Calculations on InSb-IV in Cmcm (+2.4% uniaxial strain along [001]) with AM05 yield a volume of 27 Å3/atom. Experiment gives unstrained InSb (F-43m) a volume of 33.98 Å³/atom (diffraction).

With SevenNet-l3i5 (machine-learned potential), we obtain for Ti5Cr in P-1 a bulk modulus of 117 GPa.